Simulation summary

- CuZnH3 (space group Pm-3m): DFT (PBEsol) density of states at the Fermi energy 0.227 states/eV per atom
- SiS2-type BeCl2, ε_biax = +3.6% in the (001) plane: DFT-LDA conduction-band effective mass 0.64 m_0
- Tm2CoNi2 (space group Cmce): DFT (PBE) a 5.014 Å, unit-cell parameter b 9.149 Å, cell parameter along the c axis 7.336 Å
- TaV7N8 (space group Fmm2): DFT-LDA mean atomic volume 8.6 Å^3/atom
- cubic ScLaO3, keeping the ScInO3 lattice: DFT (PBE) computed bandgap 2.67 eV [experimental value: unstrained ScLaO3 (Pnma): band gap = 6.0 eV (onset of optical conductivity)]
- TiTaC (space group Imma), (001) plane strained biaxially by +2.25%, remaining dimensions unchanged: DFT (PBEsol) average distance from each atom to its closest neighbor 2.127 Å, shortest Ti nearest-neighbour distance 2.131 Å, maximum distance from Ti to its first-shell neighbors 2.158 Å
- MgSnO3 (space group C2/m): SevenNet-l3i5 (machine-learned potential) mean atomic volume 12.3 Å^3/atom
- Sc3AlO6 (space group Cm): DFT (PBE) harmonic mean of the directional hole effective masses 2.507 m_0
- Cs2InNiF6 (space group Fm-3m): DFT (r2SCAN) magnetic moment per atom 0.10 μ_B/atom
- EuCd2As2 (space group P-3m1): DFT-LDA largest single-site spin moment (m_max) 6.761 μB
- InGa3N3Sb (space group P3m1), ε_biax = -0.5% in the (0001) plane: rev-vdW-DF2 density of electronic states g(E) within roughly 0.2 eV on either side of the Fermi level 0.130 states/eV per atom, strain energy 0.804 meV/atom, mean in-plane normal stress in the tension-positive convention -1.505 GPa
- rock-salt HfN (space group Fm-3m): AM05 bulk elastic modulus 286 GPa [experimental value: bulk modulus = 306 GPa (rock salt)]